DFT results

AgAlSiTe$_{4}$ [I$\bar{4}$, No. 82] by r²SCAN => volume 31.1 Å³/atom
Ca$_{2}$IrInN [P4/mmm, No. 123] by PET-OMat-S (machine-learned potential) => volume 20.5 Å³/atom
Sn$_{2}$Ge$_{3}$C [Imm2, No. 44] by AM05 => volume 22.1 Å³/atom
Ag$_{4}$SnSb [P4/mmm, No. 123], +1.5% biaxial strain in the (110) plane by r²SCAN => volume 20.5 Å³/atom
Sr$_{2}$IrCd [Cm, No. 8] by GGA-PBEsol => volume 34.2 Å³/atom
LuZrTi2P2 [I4mm], -1.5% biaxial strain in the (001) plane by r²SCAN => volume 16.7 Å³/atom
YBiOS2 [Ima2] by mBEEF => volume 20.8 Å³/atom
TiV$_{2}$SnS$_{8}$ [P2/m, No. 10] by rVV10 => volume 19.9 Å³/atom
MgCd3S3Se [P3m1], +1.2% biaxial strain in the (0001) plane by WC => volume 25.6 Å³/atom
Al$_{4}$N$_{3}$P [Pm, No. 6], +1.5% biaxial strain in the (001) plane by DFT-LDA => volume 12.4 Å³/atom
SnSiO4 [I-4], at 5 GPa by r²SCAN => volume 13.8 Å³/atom
Al$_{7}$NP$_{6}$ [I$\bar{4}$m2, No. 119] by GGA-PBEsol => volume 18.6 Å³/atom
Ti$_{5}$Ru [Cmmm, No. 65], +1% uniaxial strain along [100] by GGA-PBEsol => volume 15.8 Å³/atom
GaAl$_{5}$Sb$_{6}$ [C222, No. 21] by PET-MAD-S 1.6+D3(BJ) (machine-learned potential) => volume 29.0 Å³/atom
LaSeO [Cmce] by r2SCAN+D3(BJ)-ATM => volume 20.8 Å³/atom
BaPdNiSi [R3m, No. 160] by r²SCAN => volume 21.2 Å³/atom
Ti6In2O [P4/mmm] by MACE-MPA-0 (machine-learned potential) => volume 16.2 Å³/atom
NbTi$_{2}$Ru$_{3}$ [P4/mmm, No. 123] by r²SCAN => volume 14.8 Å³/atom
ilmenite-type ZnSiO3 [R-3], -2.25% uniaxial strain along [1-100] by r²SCAN => volume 8.9 Å³/atom; vs experiment: unstrained ZnSiO3 (C2/c): volume = 11.05 Å³/atom (diffraction)
Be4ZrTi [Immm], +0.5% biaxial strain in the (001) plane by r²SCAN => volume 12.6 Å³/atom
ordered Mg$_{0.75}$Zn$_{0.25}$Se [Cm, No. 8] by r2SCAN+D3(BJ) => volume 25.0 Å³/atom
Sc$_{4}$GeSe$_{2}$O [P2/m, No. 10] by GGA-PBEsol => volume 17.6 Å³/atom
Heusler HfCu2Al [Fm-3m] by DFT-LDA => volume 14.0 Å³/atom
Ni3Sn [P63/mmc], +2.4% uniaxial strain along [1-100] by GGA-PBEsol => volume 12.5 Å³/atom; vs experiment: unstrained Ni3Sn (P63/mmc): volume = 12.89 Å³/atom (diffraction)